Simulation summary

## InBAl2P4 in Pm
LDA results
lowest zone-centre optic mode frequency (negative when imaginary): 80.16 cm^-1

## Ru, ε_biax = -1.2% in the (11-20) plane
r2SCAN results
lowest zone-centre optic mode frequency (negative when imaginary): 208.4 cm^-1

## SnZnO2 in P3m1
PBEsol results
lowest zone-centre optic mode frequency (negative when imaginary): -30.34 cm^-1

## LiScF4 in R-3m
PBE results
lowest zone-centre optic mode frequency (negative when imaginary): 109.6 cm^-1

## InAu2Sb3 in P3m1
PET-OMAD-S (machine-learned potential) results
lowest zone-centre optic mode frequency (negative when imaginary): 19.54 cm^-1

## HfTi3C4 in C2/m
PET-OMat-S (machine-learned potential) results
lowest zone-centre optic mode frequency (negative when imaginary): 186.9 cm^-1

## HgZnSSe in R3m
PBE results
lowest zone-centre optic mode frequency (negative when imaginary): 34.28 cm^-1

## Ru4Rh2CoCuAl8 in Cmmm
SevenNet-l3i5 (machine-learned potential) results
lowest zone-centre optic mode frequency (negative when imaginary): 98.58 cm^-1

## tetragonal perovskite BaTiO3
PBE results
lowest zone-centre optic mode frequency (negative when imaginary): -129.8 cm^-1
one-third of the trace of the high-frequency dielectric tensor: 5.801
polarization-averaged long-wavelength refractive index: 2.409
optical birefringence (extraordinary minus ordinary): -0.215
measured: electronic permittivity = 5.3 (tetragonal perovskite, single crystal, ellipsometry), refractive index = 2.4 (perovskite), size of the birefringence = 0.055 (tetragonal, single crystal, at 589 nm, 298 K, optically negative, nc < na)

## V5Mn5Si6 in P31m
MACE-MPA-0 (machine-learned potential) results
remark: not the ground state
lowest zone-centre optic mode frequency (negative when imaginary): 107.9 cm^-1

## GeSi3 in C2/m, at 3 GPa
Tersoff (force field) results
lowest zone-centre optic mode frequency (negative when imaginary): 142.0 cm^-1

## RbSnF3 in Pm-3m, on the lattice of CsSnF3
SevenNet-l3i5 (machine-learned potential) results
lowest zone-centre optic mode frequency (negative when imaginary): -132.5 cm^-1

## Ge5Si in Imm2, ε_biax = -0.5% in the (001) plane
SevenNet-0 (machine-learned potential) results
lowest zone-centre optic mode frequency (negative when imaginary): 70.37 cm^-1

## ScPt3 in Pm-3m, fixed ScGa3 cell
MACE-MPA-0 (machine-learned potential) results
lowest zone-centre optic mode frequency (negative when imaginary): 90.40 cm^-1

## In2NP in P3m1, +3% [1-100]/[0001] shear strain
PET-MAD-S 1.6 (machine-learned potential) results
lowest zone-centre optic mode frequency (negative when imaginary): 69.94 cm^-1

## wurtzite CdSe in P63mc, -1.2% biaxial strain in the (0001) plane
r2SCAN results
lowest zone-centre optic mode frequency (negative when imaginary): 32.43 cm^-1

## ScPb2BiS6 in Fm-3m
PET-MAD-S 1.6 (machine-learned potential) results
lowest zone-centre optic mode frequency (negative when imaginary): -167.4 cm^-1

## InAs, ε_biax = -1.6% in the (001) plane
GFN1-xTB (tight binding) results
lowest zone-centre optic mode frequency (negative when imaginary): 230.8 cm^-1

## hexagonal graphite (C), ε_biax = -1% in the (0001) plane
optB88-vdW results
lowest zone-centre optic mode frequency (negative when imaginary): 46.12 cm^-1

## Mg4CuS5 in I4/mmm
SevenNet-0 (machine-learned potential) results
lowest zone-centre optic mode frequency (negative when imaginary): -47.81 cm^-1

## trigonal Te in P3121
PET-OMat-S+D3(BJ) (machine-learned potential) results
lowest zone-centre optic mode frequency (negative when imaginary): 83.15 cm^-1

## Si5Ge3 in P-43m, pressure: 1.5 GPa
PET-MAD-S 1.6 (machine-learned potential) results
lowest zone-centre optic mode frequency (negative when imaginary): 109.4 cm^-1

## D022 TaAl3, uniaxial [110] strain of +2%
PBEsol results
lowest zone-centre optic mode frequency (negative when imaginary): 160.9 cm^-1

## TiMo in Cmmm, +3.6% shear strain between [100] and [010]
PET-MAD-S 1.6 (machine-learned potential) results
lowest zone-centre optic mode frequency (negative when imaginary): 171.3 cm^-1